First-principles data

HSE06 gives orthorhombic Mo2WPt6Cu3 (space group Cmmm, #65) (-2% biaxial strain parallel to (001)) a calculated band gap of 0.00 eV.

HSE06 predicts that orthorhombic Si2CN4 (space group Aea2, #41) (-3% biaxial strain parallel to (010)) has a mean electron effective mass of 0.85 m_e.

GW (G₀W₀@r2SCAN) predicts that MgCdZn4O6 (space group P3) (+3% biaxial strain in the (0001) plane, other dimensions held) has a calculated band gap of 2.36 eV.

LDA predicts that tetragonal CuV2Si2 (space group P4/mbm, #127) (remark: doubtful: it includes the strain energy of another functional's geometry) has a formation energy of -0.30 eV/atom.

PBEsol predicts that RbCdCl2Br (space group P4/mmm) (+2% uniaxial strain along [001], other dimensions held) has an energy relative to the unstrained cell of 1.615 meV/atom and a uniaxial stress, positive in tension of 1.067 GPa.

PET-MAD-S 1.6 (machine-learned potential) predicts that In4NP3 (space group Pmm2) has a volume of 22.7 Å³/atom.

PET-OMat-S (machine-learned potential) predicts that LaNiGeN (space group P4/nmm) (remark: without LO-TO splitting) has a highest zone-center phonon frequency of 586 cm-1.

PBEsol predicts that tetragonal Hf4CB (space group I41md, #109) has a lowest optical phonon at the zone centre (negative if imaginary) of 11.84 cm⁻¹.

In experiments on NiSn (P63/mmc), the volume is 18.18 Å³/atom (diffraction). CHGNet 0.3.0 (machine-learned potential) predicts that NiSn (space group C2/m) has a volume of 16.9 Å³/atom.

HSE06 gives W2Ru5Co (space group Amm2) (remark: without LO-TO splitting) a highest zone-center phonon frequency of 286 cm-1.

vdW-DF gives triclinic Cr4SbP7 (space group P1, #1) (at 20 GPa) a density of states within about 0.4 eV of the Fermi level of 0.355 states/eV per atom.

HSE06 gives orthorhombic MgHg2Hf3Ti3Ag3 (space group Cmm2, #35) a volume of 19.3 Å³/atom.